DFT results

PBE+D3 predicts that ordered Mg₀.₂₅Cd₀.₇₅Te (P3m1) (+2% uniaxial strain parallel to [11-20]) has an atomic volume of 34.3 Å³ per atom.
CHGNet 0.3.0 (machine-learned potential) predicts that double perovskite Ba₂FeWO₆ (Fm-3m) (+2% biaxial strain parallel to (001)) has an atomic volume of 14.4 Å³ per atom. As measured, unstrained Ba2FeWO6 (Fm-3m) has a volume of 13.46 Å³/atom (diffraction).
GFN1-xTB (tight binding) gives Ga₃ScO₆ (Cm) (under 4 GPa pressure) an atomic volume of 10.0 Å³ per atom.
DFT (PBEsol) predicts that Nb₃WC₂ (Cm) (+1% uniaxial strain parallel to [001]) has an atomic volume of 13.4 Å³ per atom.
DFT (PBE) gives Ba₂SnTiO₆ (P4mm) an atomic volume of 14.1 Å³ per atom.
MACE-MPA-0 (machine-learned potential) predicts that MgSnCSe (R3m) has an atomic volume of 22.0 Å³ per atom.
DFT (PBEsol) gives YLuSi₂O₇ (C2) (+2.25% uniaxial strain parallel to [010]) an atomic volume of 12.7 Å³ per atom.
DFT (PBEsol) gives ZrHf₂NbN₄ (Cmmm) (-1.2% uniaxial strain parallel to [010]) an atomic volume of 11.1 Å³ per atom.
DFT (PBE) gives LuYCo₄ (F-43m) an atomic volume of 15.0 Å³ per atom.
SevenNet-l3i5 (machine-learned potential) predicts that ε-FeSi (+2% biaxial strain parallel to (111)) has an atomic volume of 11.3 Å³ per atom.
DFT (PBEsol) gives ordered RbCl₀.₅Br₀.₅ (P4/mmm) (+3% biaxial strain parallel to (001)) an atomic volume of 33.4 Å³ per atom.
rev-vdW-DF2 gives GaB₅N₃P₃ (P-6m2) an atomic volume of 13.2 Å³ per atom.